DFT results

* orthorhombic In3Ga2P4As in Imm2, orthorhombic, ε_biax = -0.5% in the (001) plane: SevenNet-0 (machine-learned potential) total energy per atom referenced to zero strain 0.345 meV/atom, average in-plane normal stress (+ tensile, − compressive) -0.452 GPa
* monoclinic SrCaO4 in C2/m, monoclinic: SevenNet-l3i5 (machine-learned potential) (remark: doubtful: it relaxed to a cell whose proportions differ from the given one's by over 8%) mean atomic volume 14.2 A^3/atom
* orthorhombic Mn2CoRu3Sn2 in Fmmm, orthorhombic: MACE-MPA-0 (machine-learned potential) aggregate shear-wave velocity V_S 3.053 km/s, Debye temperature from elastic constants 412.0 K
* tetragonal lithium zinc thiophosphate in I-4, tetragonal: MACE-MPA-0 (machine-learned potential) heat of formation -0.67 eV per atom
* Pb2Sn2HgTe5 in Cm: PBEsol heat of formation -0.27 eV per atom
* β-cristobalite silica in I-42d, tetragonal, ε_biax = +1.5% in the (100) plane: non-SCC DFTB (tight binding) total energy per atom referenced to zero strain 2.332 meV/atom, average in-plane normal stress (+ tensile, − compressive) 1.746 GPa
* monoclinic Sn2ZrF8 in C2/m, monoclinic: DD-r²SCANH+SOC calculated energy band gap 6.64 eV
* orthorhombic dicobalt nitride in Pnnm, orthorhombic, under +5.4% shear between [010] and [100]: PBEsol lowest zone-center optical phonon frequency (negative if imaginary) 111.2 cm⁻¹
* rhombohedral PbBrI in R-3m, rhombohedral, under biaxial strain of +2% in the (0001) plane, other dimensions fixed: rVV10 calculated energy band gap 1.94 eV
* monoclinic KRbIn2As2O in Cm, monoclinic, under +0.75% shear between [010] and [100]: HSE06 lowest zone-center optical phonon frequency (negative if imaginary) 60.25 cm⁻¹
* monoclinic KNaTeBr4Cl2 in C2, monoclinic: HSE06 (remark: without LO-TO splitting) top zone-centre optical mode 253 cm⁻¹
* triclinic zinc metatitanate in P-1, triclinic, ε_biax = -1% in the (001) plane: r²SCAN (remark: without LO-TO splitting) top zone-centre optical mode 851 cm⁻¹
* tetragonal TaVWRu in P4mm, tetragonal, uniaxial [110] strain of -3%: MS0 mean atomic volume 14.8 A^3/atom
* NaNiO2 in P21/c: LDA density of states N(E) averaged over approximately E_F ± 0.2 eV 0.310 states/eV per atom, spin polarization near the Fermi level 68.95 %, maximum spin magnetic moment on a single atom 0.672 μB; vs experiment: NaNiO2 (monoclinic Jahn-Teller distorted layered structure, C2/m): ordered moment = 1 μB (powder, for Ni, neutron diffraction)
* beta-Ga2O3 in C2/m, +3% biaxial strain in the (010) plane: PBEsol (remark: without LO-TO splitting) top zone-centre optical mode 684 cm⁻¹; vs experiment: unstrained Ga2O3 (β, C2/m): highest zone-centre phonon = 766.7 cm⁻¹ (298 K, Ag(10), highest Raman-active mode)
* cubic HfIrCuAl in F-43m, cubic: PBEsol (remark: without LO-TO splitting) top zone-centre optical mode 261 cm⁻¹
* trigonal lithium hexafluorotitanate in P-31m, trigonal, cell parameters taken from Li2HfF6: r²SCAN average nearest-neighbor distance ⟨d_NN⟩ 1.934 Å, mean bond length between the Ti site and its 6 nearest neighbours 1.896 Å
* cubic RuCuGa2 in Fm-3m, cubic: PBEsol+DMFT highest long-lived on-site d-electron moment in the paramagnetic (PM) phase 0.133 μB, largest instantaneous d-shell moment m_inst 1.433 μB, quasiparticle mass enhancement 1.127
* rhombohedral V4C3 in R-3m, rhombohedral: RPA@r²SCAN relative total energy (Cmmm phase taken as zero) 0.82 meV/atom
* glaserite-type K3NaMo2O8 in P-3m1, trigonal: r²SCAN mean atomic volume 16.9 A^3/atom; vs experiment: K3NaMo2O8 (C2/c): volume = 17.14 Å³/atom (290 K, diffraction)
* AlInO2 in I4mm: MACE-MPA-0 (machine-learned potential) mean atomic volume 15.5 A^3/atom
* tetragonal CaCuAl in I4/mmm, tetragonal: LDA heat of formation -0.26 eV per atom
* rhombohedral zirconium disulfide in R-3m, rhombohedral, P = 0.5 GPa: PET-OMAD-S+D3(BJ) (machine-learned potential) (remark: without LO-TO splitting) top zone-centre optical mode 335 cm⁻¹; vs experiment: ZrS2 (1T trigonal (phase I), P-3m1) at ambient pressure: highest zone-centre phonon = 332.7 cm⁻¹ (powder, Raman scattering)
* tetragonal aluminum monoxycarbide in P-4m2, tetragonal: PBE0-1/3 calculated energy band gap 3.26 eV
* monoclinic NaAl2S3I in Cm, monoclinic, ε_biax = -0.75% in the (001) plane: PBEsol calculated lowest direct band-gap energy E_dir 2.413 eV
* orthorhombic Ca3Ag2Al in Cmmm, orthorhombic: BEEF-vdW mean atomic volume 26.5 A^3/atom
* tetragonal Ag2AuIn in P4/mmm, tetragonal: HSE06 bulk modulus 94 GPa
* cubic Bi3FeO in Pm-3m, cubic: PBEsol+SOC (remark: not the ground state; doubtful) net spin moment 0.56 μ_B/atom
* BaSnO3 in C2/m: PET-MAD-S 1.6 (machine-learned potential) mean atomic volume 16.7 A^3/atom; vs experiment: BaSnO3 (Pm-3m): volume = 13.87 Å³/atom (diffraction)
* trigonal Pb2GeSi9 in P3m1, trigonal: PET-MAD-S 1.6 (machine-learned potential) VRH shear modulus G 37.39 GPa, VRH-averaged elastic modulus E 95.00 GPa, elastic modulus C11 119.7 GPa, elastic modulus C12 42.95 GPa, elastic modulus C13 37.49 GPa, elastic modulus C33 147.4 GPa
* trigonal CsK2Br3 in P-3m1, trigonal: rev-vdW-DF2 (remark: without LO-TO splitting) top zone-centre optical mode 146 cm⁻¹
* rhombohedral Y2LuAlO6 in R-3, rhombohedral: r²SCAN+D3(BJ) calculated lowest direct band-gap energy E_dir 4.753 eV